Formula, Space group, Case, Functional, Bulk elastic modulus [GPa], lab value
tetragonal AgTh2, I4/mcm, -, PET-OMat-S (machine-learned potential), 71, -
hexagonal Ge3C, P-6m2, -, GGA-PBE, 75, -
MnSe, P63/mmc, -, PET-OMat-S (machine-learned potential), 28, -
CoCdO3, C2/c, -, SevenNet-l3i5 (machine-learned potential), 117, -
trigonal Hg2AsBr, P3m1, -, optB88-vdW, 27, -
orthorhombic Ni2Co2Fe3Mn, Fmmm, -, PET-OMat-S (machine-learned potential), 167, -
monoclinic Al3Ga3In2N8, Pm, -, PET-OMat-S (machine-learned potential), 159, -
face-centered cubic copper, -, -, SevenNet-l3i5 (machine-learned potential), 155, "bulk modulus = 137.3 GPa (fcc, 300 K, resonant ultrasound spectroscopy)"
trigonal Bi2AlIn, P3m1, on the lattice of InAlSb2, PET-OMAD-S (machine-learned potential), 56, -
tetragonal ScZnRbN2, P-4m2, -, MACE-MPA-0 (machine-learned potential), 49, -
trigonal In3P2Sb, P3m1, -, r2SCAN+D3(BJ), 56, -
Bi2Te3, R-3m, -, r2SCAN+D4, 28, "bulk modulus = 28.1 GPa (powder, equation-of-state fit below 3.2 GPa)"
o-hafnium(IV) oxide, Pca21, -, MACE-MPA-0 (machine-learned potential), 208, "HfO2 (PbCl2 type, Pnma): bulk modulus = 340 GPa"
TiNi austenite, -, -, GGA-PBEsol, 174, bulk modulus = 140 GPa (B2)
cubic Fe (elemental iron), Fm-3m, -, PET-OMat-S (machine-learned potential), 109, Fe (Im-3m): bulk modulus = 170 GPa (isothermal)
rhombohedral InP (indium monophosphide), R-3m, -, GGA-PBEsol, 60, "InP (cubic, F-43m): bulk modulus = 71 GPa"